Simulation summary

With r2SCAN, we obtain for hexagonal Mo3SnS8 (No. 187) (remark: doubtful: the gap is so narrow that the bands may be crossed or inverted) a calculated band-gap energy of 0.1 eV.

With HSE06, we obtain for Li2PbGeS4 (I-42m) a calculated band-gap energy of 3.1 eV. Measurements on it find a band gap of 2.41 eV (tetragonal).

Calculations on tetragonal VWGe2Si2 (No. 123) (+2% biaxial strain in the (001) plane, other dimensions held) with optB88-vdW yield a calculated band-gap energy of 0.0 eV.

With PBEsol, we obtain for rhombohedral MgRuO3 (No. 148) a calculated band-gap energy of 0.0 eV.

With PBEsol, we obtain for cubic Li3PbGaTe4 (No. 215) a calculated band-gap energy of 0.6 eV.

With SCAN, we obtain for TiSiC2 (P63mc) a calculated band-gap energy of 1.4 eV.

With GW (G0W0 from PBE), we obtain for rock-salt RbBr (Fm-3m) (+2% biaxial strain in the (001) plane, other dimensions held) a calculated band-gap energy of 6.7 eV. In experiments on unstrained RbBr (rocksalt, Fm-3m), the band gap is 7.4 eV.

With HSE06@PBE, we obtain for Ba2ZrSnO6 (P4/mmm) (at 6 GPa) a calculated band-gap energy of 5.1 eV. In experiments on BaZr0.5Sn0.5O3 (alloy, Pm-3m) at ambient pressure, the band gap is 4.2 eV (UV-vis diffuse reflectance at room temperature).

Calculations on pyrochlore La2Ti2O7 (+1.5% uniaxial strain along [110]) with TPSS yield a calculated band-gap energy of 3.1 eV. In experiments on unstrained La2Ti2O7 (monoclinic perovskite, P21), the band gap is 3.8 eV.

Calculations on MgZn2O3 (P3m1) (-3% uniaxial strain along [1-100]) with HSE06@PBE yield a calculated band-gap energy of 3.0 eV. In experiments on MgZn2O3 (alloy, P63mc), the band gap is 3.99 eV (film, optical transmission).

With PBE, we obtain for tetragonal ordered GaP0.5Sb0.5 (No. 115) a calculated band-gap energy of 0.0 eV.

Calculations on tetragonal CaF2 (No. 123) with PBE0@PBE yield a calculated band-gap energy of 8.6 eV. Experimentally, CaF2 (fluorite, Fm-3m) has a band gap of 12.0 eV.

With PBEsol, we obtain for CaMgGe (F-43m) (-1% biaxial strain in the (111) plane) a calculated band-gap energy of 0.6 eV.

Calculations on γ-AlH3 (+1% uniaxial strain along [100]) with HSE06@PBE yield a calculated band-gap energy of 4.2 eV. In experiments on unstrained AlH3 (R-3c), the optical gap is 3.72 eV (powder, UV-vis diffuse reflectance absorption edge).

With PBE, we obtain for alpha-PbO2 (No. 60) (+2% biaxial strain in the (100) plane) a calculated band-gap energy of 0.0 eV. Experimentally, unstrained PbO2 (β, P42/mnm) has an optical gap of 1.7 eV.

With PBE+D3(BJ), we obtain for CaMg2N2 (P-3m1) a calculated band-gap energy of 2.2 eV. In the lab, CaMg2N2 (P-3m1) shows a band gap of 3.2 eV (trigonal P-3m1, powder, 300 K, diffuse reflectance).